DFT results

C₁₀H₁₀Br₄Cl₂N₂O₂U (P-1) by r²SCAN+rVV10 => volume 15.1 Å³ per atom [measured: volume = 15.84 Å³/atom (293 K, diffraction)]
Cu₂ZrTeSeS (C2/m) by DFT (r2SCAN) => electron density of states mass 1.1 m_e, effective density of conduction states at 300 K 2.8e+19 per cm³, distance to the next conduction band 0.46 eV, hole mass 0.30 m_e, hole density of states mass 0.57 m_e, effective density of valence states at 300 K 1.1e+19 per cm³
Pd₁₂Au₃Sb (P4/mmm) by DFT (r2SCAN) => net magnetic moment 0.07 μB per atom
Cs5NbO4F2 (Amm2) by r²SCAN+rVV10 => distance to the next valence band 0.00 eV